First-principles data

compound; space group; system; theory; V/N [Å³ per atom]; experimental value
In3Ga3S2Se4; Cm; -3% uniaxial strain along [100]; LDA; 24; -
Be1 Cd1 F4; No. 65; -; PET-MAD-S 1.6 (machine-learned potential); 11; -
As1 F1 N1 Na1; No. 160; -; PBEsol; 13; -
Hg1 I4 Li2; No. 111; -; PBE; 38; -
orthorhombic perovskite BaTiO3; -; [001] axis strained uniaxially by +1.5%; PBEsol; 13; unstrained BaTiO3 (Amm2): volume = 12.87 Å³/atom (diffraction)
Ca2 O6 Pb1 Zr1; No. 225; -; PBE; 15; -
B1 Ga1 N3 Y1; No. 63; -; rev-vdW-DF2; 11; -
Ge1 Mo1 Si5 W2; No. 8; (001) biaxial strain, ε = +0.75%; PBE; 14; -
C1 Hf4 N4 Zr1; No. 44; (001) biaxial strain, ε = -1.6%; r²SCAN; 12; -
In2 S1 Te1; No. 46; -; PBE; 31; -
rhombohedral graphite (C); -; initial space group C2/m; GFN1-xTB (tight binding); 9; volume = 8.74 Å³/atom (diffraction)
Pt1 Si1; No. 194; -; PET-MAD-S 1.6 (machine-learned potential); 16; Pt1 Si1 (Pnma): volume = 14.95 Å³/atom (diffraction)
As4 K1 Mn1 Rb6; No. 31; -; PBE; 37; -
Co2 Mo1 O8 W1; No. 3; -; PBE; 11; -
As2 O5 Si1; No. 36; -; PBE; 14; -
Cu1 Pt1 Ti1 W1; No. 99; -; PBEsol; 14; -